crystal & space group & case & theory & remark & result & lab value \\
\hline
hafnium zirconium titanium nitride (HfZrTi$_2$N$_4$) & Pmmm & $\mathrm{V_{Hf}}$[0] defect, 32-atom simulation cell & r2SCAN meta-GGA & - & mean outward shift of the defect site's first shell of neighbours 0.035 Å; largest shift of a host atom 0.137 Å & - \\
CuGaSSe & P3m1 & (11$\bar{2}$0) face, film thickness 7.7 Å & DFT (PBEsol) & - & mean distance to the nearest neighbour 2.320 Å; distance between the film's outermost nuclei 6.878 Å; shortest distance between two atoms 2.290 Å & - \\
RuRhCo$_2$ intermetallic & P4/mmm & (110) face, film thickness 3.7 Å & DFT (PBE) & - & mean distance to the nearest neighbour 2.457 Å; distance between the film's outermost nuclei 1.971 Å; shortest distance between two atoms 2.443 Å & - \\
hafnium titanium vanadium oxide (Hf$_2$TiVO$_8$) & Pm & $\mathrm{In_{Hf}}$ defect (site 2 of 2), sublattice concentration 1/4 & DFT (PBE) & - & lattice constant a 6.113 Å; lattice constant b 3.810 Å; lattice constant c 9.515 Å; mean distance from the doped site to its 5 nearest neighbours 2.137 Å & - \\
PbBaTi2O6 & P4/mmm & - & HSE03 & - & calculated band gap 2.90 eV & - \\
W$_2$S$_3$Se & C2/m & sheet, 2 ML & PBE+D3(BJ) & - & cleavage energy 0.58 J/m2 & - \\
polar orthorhombic zirconium dioxide & - & - & r2SCAN meta-GGA & - & lattice constant a 5.287 Å; lattice constant b 5.073 Å; lattice constant c 5.098 Å & a = 5.26, b = 5.068, c = 5.077 Å (diffraction, on the paper's own axes) \\
sodium copper selenide (NaCuSe) & Cmme & $\mathrm{V_{Se}}$[0] defect, +0.8% biaxial (110) strain, 24-atom supercell, elemental reference states & DFT-LDA & doubtful: it includes the strain energy of another functional's geometry & formation energy 2.14 eV & - \\
tungsten zirconium sulfide (W$_3$ZrS$_8$) & P$\bar{6}$m2 & - & optB88-vdW & - & density of states within about 0.4 eV of the Fermi level 0.125 states/eV per atom & - \\
K3BiO3 & P213 & Pb substituting for Bi, 1 in 4 & HSE06@PBE & - & calculated widest gap near the Fermi level 2.661 eV; calculated gap between filled and empty levels 1.401 eV; net spin moment of the cell 1 μB; largest spin moment on one atom 0.135 μB & - \\
In3Al3Ga2As8 & Pm & - & DFT (PBEsol) & - & electron effective mass 0.06 m_e & - \\
lanthanum scandium indium oxide (La$_4$Sc$_3$InO$_{12}$) & P$\bar{1}$ & - & DFT (PBEsol) & - & volume 13.3 Å³/atom & - \\
Ga$_4$NAs$_3$ & Cm & - & rSCAN & - & density of states within about 0.4 eV of the Fermi level 0.051 states/eV per atom & - \\
Mg$_3$CdH$_2$F$_6$ & C2/m & - & DFT (PBEsol) & - & mean distance from F to its 3 nearest neighbours 2.063 Å; mean distance from H to its 3 nearest neighbours 2.038 Å & - \\
NaLaGa$_8$ intermetallic & C2/m & - & DFT (PBE) & - & density of states within about 0.2 eV of the Fermi level 0.234 states/eV per atom & - \\
wurtzite CdTe & P63mc & (10-10) surface, 7.9 Å film & PBE+D3(BJ) & doubtful: it includes the strain energy of another functional's geometry & surface energy 0.33 J/m2 & - \\